Simulation summary

CGaTa2 MAX phase (No. 194) (+2.4% uniaxial deformation along [1-100], cell otherwise fixed) was studied in r2SCAN, where its mean distance to the nearest neighbour equals 2.342 Å, its shortest distance from Ta to its first shell of neighbours equals 2.183 Å and its longest distance from Ta to its first shell of neighbours equals 2.203 Å.
Within r2SCAN-L, Al5As2In3P6 (No. 160) is found to have a calculated band gap of 1.02 eV.
As2Cl9Cs3 (No. 164) was studied in PBEsol (remark: without LO-TO splitting), where its top optical phonon equals 319 cm⁻¹.
CaPd5 (No. 191) was studied in LDA, where its volume equals 17.0 Å³ per atom. As measured, CaPd5 (P6/mmm) has a volume of 16.15 Å³/atom (diffraction).